Simulation summary

DFT (PBEsol) run on BaEu4Y4 in I4/mmm, #139 finished: theoretical band gap = 0.00 eV
DFT (r2SCAN) run on Ti2InN MAX phase, -0.8% biaxial strain in the (10-10) plane finished: theoretical band gap = 0.00 eV [lab value: unstrained Ti2InN (Cr2AlC type, P63/mmc): band gap 0 eV (a metal, no gap)]
WC run on Zn2SnSiSb4 in I-4, #82 (remark: doubtful: the gap is so narrow that the bands may be crossed or inverted) finished: theoretical band gap = 0.12 eV
HSE06+D3 run on BiSc5Se6Te3 in P3m1, #156 finished: theoretical band gap = 1.45 eV
DFT-LDA run on Ga4Bi3N in Pm-3m, #221 finished: theoretical band gap = 0.00 eV
hybrid DFT (HSE06) run on KBe2BO3F2 in R-3c, #167 finished: theoretical band gap = 8.19 eV [lab value: KBe2BO3F2 (R32): optical gap 8.43 eV (UV absorption edge)]
r2SCAN0 run on double perovskite Sr2CrTaO6, spins alternating (001) planes finished: theoretical band gap = 5.35 eV
hybrid DFT (HSE06) run on Sr4ZnCdSi4O2S12 in P-4, #81 finished: theoretical band gap = 4.37 eV
LC-ωPBE run on stannite-type CuMn2InSe4, +1% uniaxial strain along [110], other dimensions held finished: theoretical band gap = 6.41 eV
hybrid DFT (HSE06) run on InAl4As4Sb in R3m, #160, +0.5% biaxial strain in the (0001) plane finished: theoretical band gap = 1.30 eV
hybrid DFT (HSE06) run on SnGe2C3Si2 in P1, #1, +2.4% biaxial strain in the (001) plane, other dimensions held finished: theoretical band gap = 0.56 eV
PBEsol+DMFT run on NaRhS2 in P-3m1 finished: theoretical band gap = 1.35 eV